Relaxed structures from a DFT study of Pt on Ga's site in ZnInGaO4 (R3m); ordered model, neutral

They can include metastable forms, forms that only their symmetry keeps from distorting, and reference structures, such as a clean host or a free molecule. Many lattices were held, and may come from another functional.

A supercell with the defect (8 Ga, 9 In, 36 O, 1 Pt and 9 Zn atoms, net moment 1 μB), relaxed in r2SCAN:
63
Lattice="-4.9757 -8.6182 0 -9.9514 0 0 3.3171 -3.8303 -8.603" pbc="T T T"
Zn -8.273 -6.692 -8.593
Zn -4.923 -6.726 -8.557
O -5.036 -10.543 -8.068
O -3.209 -7.744 -8.113
O -4.954 -4.789 -8.061
O -1.678 -4.724 -8.07
O -1.651 -10.556 -8.042
O -8.325 -10.498 -8.046
O -6.617 -7.662 -8.048
O 0.008 -7.647 -8.041
O 1.652 -4.772 -8.041
Ga -11.61 -10.576 -6.067
Ga -5.069 -10.58 -6.065
Ga -8.335 -10.497 -6.071
O -3.402 -9.815 -6.109
O -9.989 -9.553 -6.079
O -6.668 -9.574 -6.083
Pt -3.127 -7.808 -6.087
Ga -6.61 -7.659 -6.077
Ga -9.942 -7.63 -6.076
O -8.272 -6.7 -6.09
O -4.983 -6.677 -6.13
O -1.556 -6.516 -6.106
Ga -8.29 -4.786 -6.069
Ga -4.959 -4.791 -6.076
Ga -1.679 -4.684 -6.067
O -6.62 -3.859 -6.088
O -3.34 -3.784 -6.09
O -0.004 -3.837 -6.08
O -6.613 -7.662 -4.127
O -3.242 -7.728 -4.077
O -9.951 -7.645 -4.128
O -8.296 -4.777 -4.116
O -4.961 -4.794 -4.114
O -1.678 -4.742 -4.093
O -6.637 -1.932 -4.112
O -3.333 -1.9 -4.115
O -0.032 -1.923 -4.086
In -9.959 -9.564 -3.054
In -8.283 -6.699 -3.065
In -4.958 -6.713 -3.067
In -13.264 -9.618 -2.998
In -6.639 -9.572 -3.035
In -11.59 -6.68 -3.034
In -9.955 -3.822 -3.02
In -6.623 -3.844 -3.036
In -3.32 -3.815 -3.028
O -11.598 -8.609 -1.985
O -8.289 -8.605 -2
O -4.964 -8.612 -1.982
O -6.624 -5.766 -1.996
O -3.321 -5.754 -1.989
O -9.941 -5.739 -1.988
O -4.973 -2.859 -1.982
O -1.666 -2.86 -1.955
O -8.271 -2.898 -1.944
Zn -11.622 -8.575 -0.022
Zn -8.296 -8.613 -0.03
Zn -6.655 -5.848 -0.03
Zn -9.978 -5.736 -0.02
Zn -3.35 -5.724 -0.016
Zn -4.926 -2.802 -0.015
Zn -9.937 -0.019 -0.008

A supercell with the defect (24 Ga, 25 In, 100 O, 1 Pt and 25 Zn atoms, net moment 1 μB), relaxed in r2SCAN:
175
Lattice="-8.2929 -4.7879 8.603 0 9.5758 8.603 -8.2929 4.7879 -8.603" pbc="T T T"
Ga -9.963 3.843 -6.068
Ga -6.65 3.838 -6.069
O -8.304 4.793 -6.089
Ga -8.31 6.705 -6.068
O -9.956 3.839 -4.112
O -6.65 3.838 -4.11
O -8.304 6.7 -4.112
In -13.27 1.904 -3.055
In -9.958 1.913 -3.051
In -6.637 7.665 -3.051
In -8.285 10.538 -3.055
In -6.641 1.921 -3.037
In -3.325 1.918 -3.036
In -11.608 4.787 -3.032
In -8.298 4.789 -3.021
In -4.986 4.788 -3.037
In -9.951 7.657 -3.031
O -11.621 2.863 -1.994
O -8.309 2.861 -1.977
O -4.987 2.878 -1.97
O -6.634 5.762 -1.977
O -8.291 8.63 -1.995
O -9.947 5.741 -1.95
Zn -3.326 0.009 -0.004
Zn -0.012 0.005 -0.01
Zn -8.328 2.773 -0.01
Zn -11.644 2.853 -0.026
Zn -4.994 2.882 0.001
Zn -1.672 2.873 -0.004
Zn -13.251 5.733 -0.013
Zn -9.908 5.719 0.041
Zn -6.568 5.823 -0.009
Zn -11.592 8.607 -0.013
Zn -8.294 8.656 -0.026
O -10.02 1.865 0.53
O -8.176 4.718 0.49
O -11.597 4.761 0.542
O -9.924 7.661 0.542
O -6.626 7.742 0.53
O -13.3 1.903 0.555
O -6.631 1.895 0.568
O -3.331 1.922 0.563
O -4.958 4.793 0.568
O -8.299 10.565 0.555
Ga -11.637 -0.981 2.531
Ga -8.3 -0.974 2.53
Ga -4.973 -0.97 2.532
O -9.981 -0.058 2.516
O -13.282 -0.007 2.517
O -6.636 -0.03 2.517
O -3.327 0.007 2.516
Ga -10.056 1.833 2.529
Ga -13.303 1.906 2.529
Ga -6.642 1.882 2.533
Ga -3.33 1.921 2.535
O -8.403 2.652 2.484
O -14.948 2.872 2.519
O -11.65 2.853 2.512
O -4.991 2.88 2.522
O -1.671 2.875 2.516
Pt -8.077 4.66 2.515
Ga -14.917 4.786 2.525
Ga -11.592 4.767 2.517
Ga -4.953 4.809 2.533
Ga -1.648 4.789 2.532
O -13.253 5.731 2.508
O -9.967 5.754 2.456
O -3.294 5.759 2.517
O -6.502 5.948 2.483
Ga -13.249 7.648 2.521
Ga -9.926 7.654 2.517
Ga -3.308 7.673 2.53
Ga -6.617 7.789 2.529
O -11.591 8.61 2.508
O -8.297 8.661 2.512
O -4.943 8.67 2.516
Ga -11.604 10.524 2.525
Ga -8.303 10.566 2.529
Ga -4.97 10.566 2.531
O -9.962 11.507 2.519
O -6.636 11.504 2.517
O -11.632 -0.964 4.492
O -8.301 -0.964 4.484
O -4.972 -0.966 4.483
O -13.283 1.909 4.485
O -9.987 1.886 4.503
O -6.637 1.905 4.482
O -3.317 1.913 4.492
O -8.199 4.731 4.527
O -14.917 4.79 4.477
O -11.584 4.775 4.472
O -4.97 4.793 4.482
O -1.651 4.787 4.483
O -9.929 7.643 4.472
O -13.26 7.654 4.473
O -6.629 7.703 4.503
O -3.317 7.669 4.483
O -11.608 10.521 4.477
O -8.296 10.546 4.485
O -4.982 10.553 4.492
In -13.255 5.742 5.541
In -9.932 5.732 5.532
In -11.601 8.605 5.541
In -8.296 -2.879 5.555
In -9.966 -0.015 5.566
In -6.633 -0.016 5.551
In -8.291 2.832 5.587
In -11.613 2.864 5.559
In -4.976 2.871 5.555
In -3.305 5.749 5.551
In -6.6 5.762 5.587
In -14.922 8.613 5.554
In -8.288 8.623 5.559
In -4.972 8.635 5.566
In -1.656 8.621 5.555
O -9.955 -1.922 6.625
O -6.637 -1.927 6.615
O -8.291 0.931 6.628
O -11.621 0.952 6.634
O -4.98 0.951 6.617
O -13.258 3.836 6.607
O -9.938 3.83 6.613
O -6.617 3.819 6.632
O -3.315 3.835 6.617
O -14.916 6.701 6.611
O -11.593 6.692 6.602
O -8.287 6.689 6.613
O -4.954 6.712 6.628
O -1.652 6.709 6.615
O -13.263 9.565 6.611
O -9.953 9.561 6.608
O -6.637 9.585 6.634
O -3.314 9.58 6.625
Zn -6.653 -1.919 8.587
Zn -11.596 0.965 8.601
Zn -8.283 0.95 8.602
Zn -9.942 3.831 8.589
Zn -6.616 3.818 8.6
Zn -13.247 3.868 8.579
Zn -14.929 6.717 8.584
Zn -11.605 6.698 8.573
Zn -8.291 6.692 8.589
Zn -4.966 6.696 8.602
Zn -1.666 6.719 8.587
Zn -9.975 9.536 8.579
Zn -13.283 9.569 8.584
Zn -6.635 9.557 8.601
O -8.308 -2.87 9.162
O -9.943 -0.001 9.163
O -6.623 -0.006 9.157
O -11.607 2.884 9.159
O -8.287 2.869 9.154
O -4.956 2.86 9.157
O -9.952 5.744 9.158
O -6.629 5.74 9.154
O -3.308 5.737 9.157
O -13.269 5.775 9.155
O -14.942 8.625 9.16
O -11.637 8.601 9.155
O -8.303 8.607 9.159
O -4.972 8.609 9.163
O -1.669 8.628 9.163
O -8.281 0.957 11.113
Ga -8.282 2.871 11.127
O -9.939 3.83 11.114
O -6.619 3.82 11.104
Ga -9.946 5.74 11.132
Ga -6.628 5.734 11.127
O -11.601 6.696 11.123
O -8.287 6.69 11.114
O -4.971 6.691 11.113
O -8.287 2.876 13.081
O -9.955 5.746 13.088
O -6.635 5.736 13.081
O -8.29 4.784 15.222

A supercell with the defect (8 Ga, 9 In, 36 O, 1 Pt and 9 Zn atoms, net moment 1 μB), relaxed in HSE06:
63
Lattice="-4.9688 -8.6062 0 -9.9376 0 0 3.3125 -3.825 -8.6122" pbc="T T T"
Zn -8.259 -6.692 -8.611
Zn -4.923 -6.722 -8.579
O -5.018 -10.534 -8.075
O -6.607 -7.662 -8.051
O -3.208 -7.728 -8.098
O -4.948 -4.792 -8.062
O -1.67 -4.731 -8.076
O -8.309 -10.497 -8.049
O -1.65 -10.546 -8.044
O 0.012 -7.646 -8.043
O 1.653 -4.775 -8.043
Ga -11.598 -10.569 -6.073
Ga -5.052 -10.57 -6.072
Ga -8.321 -10.496 -6.077
O -3.397 -9.79 -6.102
O -6.655 -9.573 -6.085
O -9.973 -9.55 -6.082
Pt -3.132 -7.783 -6.088
Ga -6.601 -7.66 -6.08
Ga -9.92 -7.628 -6.08
O -8.257 -6.699 -6.091
O -4.981 -6.679 -6.122
O -1.548 -6.518 -6.103
Ga -8.277 -4.787 -6.074
Ga -4.951 -4.796 -6.08
Ga -1.669 -4.691 -6.074
O -6.609 -3.86 -6.089
O -3.33 -3.793 -6.091
O -0.003 -3.835 -6.083
O -6.603 -7.662 -4.128
O -3.235 -7.718 -4.091
O -9.934 -7.645 -4.131
O -8.283 -4.78 -4.121
O -4.953 -4.797 -4.118
O -1.671 -4.746 -4.095
O -6.626 -1.936 -4.117
O -3.326 -1.907 -4.12
O -0.029 -1.929 -4.088
In -9.942 -9.561 -3.065
In -8.269 -6.698 -3.073
In -4.951 -6.711 -3.075
In -13.244 -9.609 -3.016
In -6.627 -9.569 -3.047
In -11.571 -6.68 -3.044
In -9.939 -3.825 -3.031
In -6.612 -3.846 -3.05
In -3.313 -3.82 -3.041
O -11.581 -8.607 -2.002
O -8.274 -8.603 -2.015
O -4.952 -8.607 -1.999
O -6.614 -5.762 -2.011
O -3.313 -5.755 -2.004
O -9.925 -5.74 -2.003
O -8.258 -2.9 -1.964
O -4.964 -2.866 -1.999
O -1.662 -2.864 -1.971
Zn -11.602 -8.579 -0.03
Zn -8.282 -8.607 -0.038
Zn -6.641 -5.833 -0.037
Zn -9.959 -5.74 -0.026
Zn -3.34 -5.727 -0.021
Zn -4.915 -2.811 -0.025
Zn -9.922 -0.024 -0.016

A supercell with the defect (8 Ga, 9 In, 36 O, 1 Pt and 9 Zn atoms, net moment 1 μB), relaxed in PBEsol:
63
Lattice="-4.9748 -8.6167 0 -9.9497 0 0 3.3166 -3.8296 -8.5971" pbc="T T T"
Zn -8.272 -6.698 -8.586
Zn -4.916 -6.731 -8.551
O -5.029 -10.55 -8.068
O -3.21 -7.758 -8.096
O -4.951 -4.793 -8.063
O -1.675 -4.733 -8.072
O -1.647 -10.561 -8.041
O -8.317 -10.501 -8.047
O -6.612 -7.665 -8.045
O 0.006 -7.65 -8.038
O 1.654 -4.777 -8.04
Ga -11.603 -10.578 -6.065
Ga -5.063 -10.589 -6.062
Ga -8.327 -10.5 -6.069
O -3.397 -9.819 -6.108
O -9.981 -9.559 -6.079
O -6.66 -9.579 -6.081
Pt -3.136 -7.826 -6.08
Ga -6.602 -7.662 -6.075
Ga -9.952 -7.634 -6.074
O -8.273 -6.708 -6.09
O -4.964 -6.68 -6.136
O -1.58 -6.526 -6.105
Ga -8.286 -4.794 -6.067
Ga -4.954 -4.794 -6.075
Ga -1.679 -4.693 -6.065
O -6.616 -3.864 -6.087
O -3.336 -3.788 -6.091
O -0.004 -3.847 -6.079
O -6.607 -7.666 -4.128
O -3.242 -7.742 -4.081
O -9.95 -7.65 -4.128
O -8.293 -4.783 -4.114
O -4.956 -4.801 -4.112
O -1.676 -4.749 -4.088
O -6.632 -1.939 -4.11
O -3.328 -1.907 -4.112
O -0.027 -1.932 -4.083
In -9.955 -9.57 -3.054
In -8.28 -6.705 -3.067
In -4.953 -6.72 -3.067
In -13.259 -9.626 -2.995
In -6.634 -9.579 -3.036
In -11.588 -6.687 -3.036
In -6.619 -3.852 -3.038
In -9.951 -3.83 -3.016
In -3.317 -3.822 -3.024
O -11.595 -8.614 -1.986
O -8.284 -8.61 -2.003
O -4.962 -8.618 -1.983
O -6.62 -5.774 -1.998
O -3.318 -5.762 -1.988
O -9.936 -5.747 -1.988
O -4.972 -2.866 -1.98
O -1.663 -2.866 -1.952
O -8.265 -2.908 -1.942
Zn -11.615 -8.579 -0.025
Zn -8.293 -8.62 -0.035
Zn -6.65 -5.857 -0.035
Zn -9.969 -5.741 -0.022
Zn -3.345 -5.729 -0.016
Zn -4.932 -2.813 -0.014
Zn -9.934 -0.025 -0.011
